First-principles data

MACE-MPA-0 (machine-learned potential) run on In₄AuAs₅ in Imm2 finished: bulk modulus = 54 GPa
HSE03 run on AgAlTe2 in P3m1 finished: calculated smallest direct gap = 1.004 eV, hole effective mass (harmonic mean over directions) = 0.344 m0 [experimental value: AgAlTe2 (chalcopyrite, I-42d): band gap = 2.27 eV (direct)]
rVV10 run on Sr₂TeI₂ in P3̄m1 finished: lowest q = 0 optical phonon frequency ν_opt (minus sign if imaginary) = 45.50 cm⁻¹
MACE-MPA-0 (machine-learned potential) run on KPd₂H in Fd3̄m finished: lowest q = 0 optical phonon frequency ν_opt (minus sign if imaginary) = 61.36 cm⁻¹
r²SCAN run on TiIrRhIn in I-4m2, -0.5% biaxial strain in the (001) plane finished: DOS near EF (about ±0.2 eV) = 0.285 states/eV per atom, ⟨vF⟩ = 6.663 10⁵ m/s, strain energy per atom = 0.762 meV atom⁻¹, average in-plane stress (tensile positive) = -1.401 GPa
BEEF-vdW run on HfZrSn in P4/nmm finished: atomic volume = 23.0 Å^3/atom
r²SCAN run on In₃AlN₃P in P3m1 (remark: without LO-TO splitting) finished: top zone-centre optical mode = 696 cm⁻¹
GGA-PBEsol run on MgSc2SeS2Te in P1 finished: static k value = 8.9
HSE run on LaInO₃ (lanthanum indate) in P6₃/mmc, (0001) in-plane biaxial strain of -1.2% finished: calculated smallest direct gap = 4.004 eV, strain energy per atom = 3.006 meV atom⁻¹, average in-plane stress (tensile positive) = -2.481 GPa
SevenNet-0 (machine-learned potential) run on Sc₂Mn₂Ni₃Rh in Fmmm (remark: doubtful: it relaxed to a cell whose proportions differ from the given one's by over 8%) finished: atomic volume = 14.5 Å^3/atom
GGA-PBEsol run on YNbO₄ (yttrium niobate) in I4₁/amd, +1.5% [100]/[001] shear strain (remark: without LO-TO splitting) finished: top zone-centre optical mode = 896 cm⁻¹ [experimental value: unstrained YNbO4 (M fergusonite (monoclinic), C2/c): highest zone-centre phonon = 815 cm⁻¹ (powder, Raman-active modes only, Raman spectroscopy)]
revTPSS run on MgScZr in P3m1 finished: atomic volume = 23.2 Å^3/atom
LDA run on V₂CuAl in P4/mmm finished: DOS near EF (about ±0.2 eV) = 0.886 states/eV per atom, ⟨vF⟩ = 3.097 10⁵ m/s
GGA-PBEsol run on MgHfGa₂ in P4/mmm finished: ΔEf = -0.37 eV/atom
HISS+SOC run on Be₂Cu in Fd3̄m finished: calculated E_gap = 0.00 eV
GGA-PBEsol run on Ba2AgCuTe2F2 in P-4m2, at 4 GPa finished: lowest q = 0 optical phonon frequency ν_opt (minus sign if imaginary) = 14.49 cm⁻¹
r²SCAN run on CdZnSeTe in R3m, on the lattice of HgZnSeTe finished: lowest q = 0 optical phonon frequency ν_opt (minus sign if imaginary) = 37.05 cm⁻¹
r²SCAN run on Ba3In2Zn in P4/mmm finished: crystal density = 5.271 g cm⁻³, average distance from each atom to its closest neighbor = 3.619 Å, ⟨dNN⟩ (In site, 14-fold coordination) = 3.916 Å
GGA-PBEsol run on W₃TaRh₂ in Fmm2 finished: ΔEf = 0.05 eV/atom
v2-sregTM run on NbSi2 in Cmcm, +2.4% biaxial strain in the (001) plane finished: DOS near EF (about ±0.2 eV) = 0.431 states/eV per atom
GGA-PBEsol run on AgCuCdSiSe4 in I-4 finished: ΔEf = -0.34 eV/atom
MN15-L run on K2NiF4-type Ba₂ZrO₄ finished: calculated E_gap = 3.39 eV
LDA run on TiW3 in Cmcm finished: DOS near EF (about ±0.2 eV) = 0.821 states/eV per atom
evGW0@r2SCAN run on ordered W₀.₅Mo₀.₅Se₂ in R3m finished: calculated smallest direct gap = 1.996 eV [experimental value: W0.5Mo0.5Se2 (alloy, P63/mmc): smallest direct gap = 1.56 eV (optical absorption at room temperature)]